DFT results

K2ThCu2S4 (space group #12)
functional: SG4
calculated minimum direct band gap: 1.121 eV
observed: band gap = 2.17 eV (optical measurement)